DFT results

Crystal  Symmetry  Case  Method  Remark  Result  observed
Zr3Mn4Si4  Immm  (121) surface  r²SCAN  -  adsorption energy of H by r2SCAN -0.883 eV  -
Zr2SnO6  C2/m, no. 12  -  PBE0  -  volume 11.4 Å³ per atom  -
KMgBi  P4/nmm, no. 129  -  r2SCAN+rVV10  -  density 4.57 g/cm³; energy above competing phases -153 meV/atom; cohesive energy 2.38 eV/atom  -
V6CoRh  Pm-3, no. 200  -  r²SCAN  the magnetic order is undecided  largest atomic moment 0.65 μB; magnetisation 0.00 T; size of the spin polarisation at Fermi level 0.00 %; lead of parallel spins over the best other order -2 meV per magnetic atom  -
PtBiSb  P2_13, no. 198  -  HSE06 with spin-orbit coupling  -  narrowing of HSE06's band gap by spin-orbit coupling 0.00 eV  -
NaBC  P6_3/mmc, no. 194  -  r²SCAN  -  density 2.68 g/cm³; energy above competing phases 24 meV/atom; cohesive energy 5.08 eV/atom  -
ZrWO4  I4_1/amd, no. 141  neutral vacant tungsten site  r2SCAN+U  -  change of the net moment by a vacancy -6 μB  -
KCu2NbSe4  Ama2, no. 40  -  the study of doping limits (r2SCAN, against HSE06's band edges)  -  n-type doping limit below the conduction-band bottom 0.53 eV; p-type doping limit above the valence-band top -0.22 eV  -
Li3BaAg  P21/m  -  r2SCAN+rVV10  -  volume 27.3 Å³ per atom  -
Cu2HgSiTeS3  Cm, no. 8  hydrogen in an interstitial position  the study of a defect (r2SCAN, against HSE06's band edges)  -  defect's formation energy in mid-gap, under the growth that favours it 1.41 eV  -
BaAu2Sb2  P21/m  -  r²SCAN  -  density 9.62 g/cm³; energy above competing phases -8 meV/atom; cohesive energy 3.47 eV/atom; states at Fermi level 0.38 per eV per atom  -
RbZn4P3  P4/mmm, no. 123  -  r²SCAN  -  volume 20.6 Å³ per atom  volume = 20.74 Å³/atom (200 K, diffraction)
Pb3Mo15Se19  P2_1/m, no. 11  -  r²SCAN  -  density 6.91 g/cm³; energy above competing phases -1 meV/atom; cohesive energy 4.41 eV/atom  -
Sc3VN4  Cmmm  (201) surface  r²SCAN  -  work function 2.93 eV  -
CsRb7Na16Sb8Se32  I-42m, no. 121  (001) facet  r²SCAN  -  surface energy 0.46 J/m²  -
Y3BiO6  R-3, no. 148  copper in an interstitial position  the study of a defect (r2SCAN, against HSE06's band edges)  -  defect's formation energy in mid-gap, under the growth that favours it 2.49 eV; interstitial's formation energy in mid-gap, from its element 2.49 eV  -